We ran MS2 on ZrTaGe2 (space group Pmm2) (at 10 GPa) and found that its V/N is 16.6 Å^3/atom.
When Ni3Zn2Ga (space group P4/mmm) is calculated with DFT (r2SCAN) (remark: doubtful: it includes the strain energy of another functional's geometry), the E_form is -0.28 eV atom⁻¹.
When Ta2W3CN4 (space group P-6m2) is calculated with PET-OMat-S (machine-learned potential), the min. optical phonon freq. at Γ (imag. as negative) is 51.17 1/cm.
We ran MACE-MPA-0 (machine-learned potential) on KSrZrNbO6 (space group P4/nmm) and found that its K_0 is 153 GPa.
We ran DFT-LDA on SiC (space group P63/mmc) (remark: doubtful: it includes the strain energy of another functional's geometry) and found that its relative energy vs. the P3m1 polymorph is 789.0 meV atom⁻¹.
We ran DFT (PBE) on SnHfO4 (space group P-421m) and found that its hole eff. mass (directional harmonic avg.) is 1.768 m0.
When Sr2NiWO6 (space group Fm-3m) (on the lattice of Ba2NiWO6) is calculated with DFT (PBEsol) (remark: doubtful), the electron effective mass m* is 0.69 m0.
When MoReS4 (space group R3m) (pressure: 3 GPa) is calculated with vdW-DF-cx, the electronic density of states near the Fermi level (within about 0.2 eV) is 0.597 states/eV per atom.
When 2H-CuGaO2 (space group P63/mmc) is calculated with WC, the calculated minimum direct band gap is 1.645 eV. As measured, CuGaO2 (Pna21) has a band gap of 1.47 eV (powder, diffuse reflectance absorption edge).
When Ag2O (argentous oxide) (space group P-3m1) (in the Ag2F lattice) is calculated with PBE+D3+SOC, the DOS at the Fermi level is 1.075 states/eV per atom and the average v_F is 1.992 10⁵ m/s.
When Fe2Pt3Mn3 (space group P-4m2) is calculated with DFT (PBE) (remark: not the ground state), the V/N is 14.3 Å^3/atom.
We ran hybrid DFT (HSE06) on Sc4O3S3 (space group P2/m) (pressure: 12 GPa) and found that its calculated band gap is 0.67 eV.
When ZrHfN2 (space group P4/mmm) is calculated with MACE-MPA-0 (machine-learned potential), the K_0 is 267 GPa.
We ran DFT (PBE) on a sheet of SrHfTe6 (remark: without LO-TO splitting) and found that its highest phonon wavenumber at q = 0 (without LO–TO splitting) is 160 1/cm.
When Cd3BiPAs2 (space group P-6m2) is calculated with WC (remark: doubtful), the electronic density of states near the Fermi level (within about 0.2 eV) is 0.170 states/eV per atom.
When PtSn4 (space group Ccce) (+1.5% (001) biaxial strain) is calculated with rSCAN, the electronic density of states near the Fermi level (within about 0.2 eV) is 0.320 states/eV per atom, the energy difference ΔE with respect to the unstrained lattice is 4.199 meV atom⁻¹ and the average in-plane stress (tensile positive) is 1.797 GPa.